Simulation summary

r2SCAN+rVV10 predicts that SnMg3Cs2P4(001) [Cm, No. 8] (remark: may be polar) has a surface energy of 0.51 J/m².
r²SCAN gives Pu3O4Te [P4/mmm, No. 123] an elongation of the equilibrium shape of 1, a flatness of the equilibrium shape of 1.48, a mean surface energy of the equilibrium shape of 0.755 J/m² and a formation energy of a 5 nm particle of -3.071 eV per atom.
r2SCAN+rVV10 gives colquiriite-type GaCaLiF6 a density of 3.58 g/cm³, an energy above competing phases of -15 meV/atom and a cohesive energy of 4.83 eV/atom.
r²SCAN gives interstitial boron in CrP2 [C2/m, No. 12] a binding energy of one added B atom of -2.27 eV, a volume that one added B atom takes up of 8.1 Å³ and a change of the cell's net moment with one B atom added of 0.00 μB.
r²SCAN gives SrMg11Cu [C2/m] a volume of 23.4 Å³ per atom.
r2SCAN+rVV10, against HSE06's band edges predicts that interstitial Fe in Zn3TeSe2 [Cc] has a defect's donor level, below the conduction-band bottom of 0.22 eV and a defect's deepest level, from the nearer band edge of 0.56 eV.
HSE gives MgAs2 [I4122, No. 98] a calculated least direct gap of 1.49 eV.
HSE predicts that Y2Ce2O7 [Fd-3m, No. 227] has a calculated least direct gap of 3.50 eV.
r2SCAN+rVV10 predicts that ReLa2LiO6 [P21/c, No. 14] has a volume of 12.3 Å³ per atom.
r²SCAN gives CoCa16Si7O32 [P1, No. 1] (remark: the magnetic order is undecided) a net magnetic moment of 0.09 μB per atom.
DD-r2SCANH with spin-orbit coupling gives Ge2Te3 [P-1, No. 2] a calculated band gap of 1.39 eV.
r2SCANh predicts that SnAl16Mg7Ge8N32 [I-42m, No. 121] has a net magnetic moment of 0.00 μB per atom.
GGA-PBEsol gives Y4MgS2 [Cmcm] a net magnetic moment of 0.00 μB per atom.
r²SCAN gives KGe3As3 [Pnma] a shear modulus of 15 GPa and a Young's modulus of 36 GPa.
r²SCAN predicts that SnCd2SiN4(110) [Pmn21, No. 31] has a surface energy of 1.43 J/m².
r²SCAN predicts that CuNiTi [I4mm, No. 107] has a formation energy of -0.31 eV per atom.
HSE gives Li2PO2N [Cmc21, No. 36] a calculated least direct gap of 7.69 eV.
HSE gives tetragonal TiSrO3 a calculated least direct gap of 3.40 eV, a calculated band gap with spin-orbit coupling of 3.39 eV, a density of 5.16 g/cm³ and an energy above competing phases of -35 meV/atom. Measurements on it find a band gap of 3.26 eV (perovskite, single crystal, 3 K, optical absorption) and a band gap of 3.22 eV (perovskite, single crystal, 8 K, photoluminescence). Measurements on TiSrO3 (Pm-3m) find a density of 5.13 g/cm³ (specific gravity).
r²SCAN gives the (231) surface of Fe4Co [I4/m] a work function of 4.36 eV.
r²SCAN gives Th2LiSi2 [P4/mbm, No. 127] a volume of 23.4 Å³ per atom.
r2SCAN+rVV10 gives ordered Zr0.75Ti0.25N [R-3m, No. 166] a bulk modulus of 271 GPa.
r2SCAN+rVV10 predicts that Y3GaO [Cmcm] has a bulk modulus of 88 GPa.
r²SCAN predicts that interstitial sulfur in Ga6Ba5O14 [Cmc21, No. 36] has a volume that one added S atom takes up of 9.6 Å³ and a change of the cell's net moment with one S atom added of 0.00 μB.
r²SCAN predicts that Ba2PO3N [Pnma] has a formation energy of -2.61 eV per atom.